DFT results

LaAgOS [P4/nmm] by PBEsol -> lattice parameter a 4.034 Å, lattice parameter c 8.856 Å, D_calc 6.795 g/cm^3, mean nearest-neighbor separation 2.500 Å, shortest interatomic distance 2.362 Å; vs observed: a = 4.05, c = 9.039 Å (X-ray diffraction), density = 6.3 g/cm³ (directly measured, not from X-ray cell, measured density)
In3 P1 Sb2 [P3m1, #156], Pb incorporated on the In sublattice (next to 4 Sb), 1 in 12 by r²SCAN+rVV10+SOC -> density of states within about 0.4 eV of the Fermi energy 0.128 states/eV per atom
Ge6SiC [P3m1], Ga substituting for Ge (site 3 of 6), 1 in 24 by GFN1-xTB (tight binding) -> density of states within about 0.4 eV of the Fermi energy 0.202 states/eV per atom
VS2 [P63/mmc], sheet, 4 layers by PBE+D3(BJ) -> energy of cleavage 0.59 J m⁻²
Li4AgCl5 [R-3m] by PBE -> lattice parameter a 3.692 Å, lattice parameter c 46.10 Å
rock-salt YBi [Fm-3m] by WC -> calculated energy band gap 0.00 eV; vs observed: band gap = 0 eV (metallic, no gap)
Ge1 Si1 Sn1(001) [C2/m, #12], 5.3 Å film, hydrogen-capped by PBEsol -> ionisation energy 4.92 eV
ZrWN2O2 [Pc], (010) surface, 5.1 Å film by PBE -> mean nearest-neighbor separation 1.919 Å, film thickness measured between the outermost atomic centers 4.521 Å, shortest interatomic distance 1.773 Å
InGaAu2S6 [P1] by PET-MAD-S 1.6 (machine-learned potential) -> modulus of rigidity (Hill average) 17.77 GPa, Young's modulus (Voigt–Reuss–Hill average) 43.59 GPa, maximum phonon frequency at Γ (simulation cell) 351.2 1/cm, energy relative to the composition-weighted average of InAuS3 and GaAuS3 in their Cc forms -2.444 meV per atom, ν_VRH 0.227, longitudinal wave velocity of the polycrystalline aggregate 2.999 km s⁻¹
tantalum niobium nitride (TaNbN2) [P-6m2, #187] by PBEsol -> DOS at the Fermi level 0.191 states/eV per atom, ⟨vF⟩ 4.583 10⁵ m/s, modulus of rigidity (Hill average) 223.3 GPa, Young's modulus (Voigt–Reuss–Hill average) 553.2 GPa, elastic constant C11 654.9 GPa, elastic constant C12 224.9 GPa
TiGeO4 [Pmn21], (100) surface, 7.3 Å film by PBE -> EA 4.38 eV
S1 Se3 W2 [Cm, #8], 2D sheet, 1 layer by PBE+D3(BJ) -> calculated energy band gap 1.67 eV
Al2 Ga1 N1 P2(100) [I-4m2, #119], 5.5 Å film by PBE -> EA 4.67 eV
cesium cadmium fluoride (Cs2CdF4) [I4/mmm, #139], (001) surface plane, 7.4 Å film by HSE06 -> EA 1.07 eV
Hf2RuNi intermetallic [Fm-3m, #225], (110) surface plane, 4.5 Å film by PBE -> vacuum work function 3.81 eV
I2 O6 S1 [C2/c, #15], 2D sheet, 1 layer by r²SCAN+D4 -> ionisation energy 7.73 eV
gallium(III) telluride(010) [Cc, #9], 19.3 Å film by HSE06@PBE -> calculated minimum direct band gap 1.574 eV
AuCd-type MoPt by PBE -> calculated energy band gap 0.00 eV
strontium platinum silicide (SrPtSi) [P213, #198], La incorporated on the Sr sublattice, 1 in 8 by PBEsol -> lattice parameter a 6.458 Å, average bond length at the dopant site (20 nearest neighbors) 3.612 Å, relative change in mean atomic volume -0.635 %
HgZn4Te5 [I-4], Ga substituting for Hg, 1 in 4 by PBEsol -> lattice parameter a 9.726 Å, lattice parameter c 6.162 Å, average bond length at the dopant site (4 nearest neighbors) 2.743 Å, relative change in mean atomic volume 0.121 %
Sr3Ca intermetallic [P63/mmc, #194] by PBEsol -> atomic volume 49.2 Å^3/atom
MgCd4Se5 [R3m] by PET-OMat-S (machine-learned potential) -> enthalpy of formation -0.75 eV/atom
Ge1 Si13 [R3m, #160], neutral Si vacancy (site 6 of 13), 42-atom cell by GFN1-xTB (tight binding) -> calculated HOMO-LUMO gap 0.000 eV
B20 rhodium silicide(001) [P213, #198], 7.1 Å film by PBEsol (remark: doubtful: it includes the strain energy of another functional's geometry) -> E_surf 1.59 J m⁻²